| Compound | Symmetry | Method | Volume per atom [Å³ per atom] | experimental value |
|---|---|---|---|---|
| Rb2TiBr4Cl2 | I4/mmm | PET-OMat-S (machine-learned potential) | 33.5 | - |
| C15 HfV2 | Fd-3m | GGA-PBEsol | 15.7 | volume 16.87 Å³/atom (diffraction) |
| V2In2N | R-3m | r²SCAN+D3(BJ)-ATM | 15.5 | - |
| HfZr2Ag | P4/mmm | PET-OMat-S (machine-learned potential) | 21.5 | - |